{"formula": "monoclinic ordered Sb2S1.5Te1.5", "sg": "Cm", "xc": "DFT-r2SCAN", "remark": "doubtful: it includes the strain energy of another functional's geometry", "ΔEf [eV atom⁻¹]": -0.12}
{"formula": "monoclinic Al4HfZrC5", "sg": "Cm", "case": "Cl_C (site 5 of 5), 1-in-15 replacement", "xc": "DFT-PBE", "a-axis lattice constant [Å]": 5.838, "unit-cell edge length b [Å]": 3.370, "c lattice constant [Å]": 14.01, "average of the 6 shortest interatomic distances from the doping site [Å]": 2.688, "atomic volume change ΔΩ/Ω0 [%]": 3.038}
{"formula": "orthorhombic MoCo2B4", "sg": "Immm", "case": "(001) face, 12.3 Å thick", "xc": "DFT-r2SCAN", "mean distance to the closest neighbouring atom [Å]": 1.924, "geometric slab thickness excluding atomic radii [Å]": 10.59, "minimum nearest-neighbour distance [Å]": 1.782}
{"formula": "AgTiGe", "sg": "P-62m", "case": "(10-10) surface, 11.7 Å film", "xc": "DFT-PBE", "total magnetic moment per atom [μB per atom]": 0.13}
{"formula": "ZrTiTeSe3", "case": "sheet", "xc": "DFT-PBE", "ΔEf [eV atom⁻¹]": -1.12}
{"formula": "CsCl-type cesium iodide", "lab value": "a = 4.57 Å (298 K)", "xc": "DFT-PBE", "a-axis lattice constant [Å]": 4.668}
{"formula": "trigonal NbWS3Se", "sg": "P3m1", "case": "P_S (site 2 of 3), 1-in-12 replacement", "xc": "PBE+D3(BJ)", "substitution energy E_sub [eV]": 1.79}
{"formula": "hexagonal ordered Ta0.5Nb0.5C", "sg": "P-6m2", "case": "(11-20) face, 6.1 Å thick", "xc": "RPBE", "electron work function [eV]": 3.29}
{"formula": "orthorhombic TiTaSiGe", "sg": "Pmm2", "xc": "rev-vdW-DF2", "ΔEf [eV atom⁻¹]": -0.28}
{"formula": "hexagonal In2GaAlO6", "sg": "P-6m2", "xc": "DFT-PBE", "a-axis lattice constant [Å]": 3.329, "c lattice constant [Å]": 12.12}
{"formula": "rhombohedral Zr4WC5", "sg": "R-3m", "case": "neutral V_Zr (site 2 of 2), vs. pure elements, 30 atoms/cell", "xc": "PET-OMat-S (machine-learned potential)", "formation energy [eV]": 8.44}
{"formula": "orthorhombic TaWN2", "sg": "Imm2", "xc": "DFT-PBEsol", "V/N [A^3/atom]": 10.4}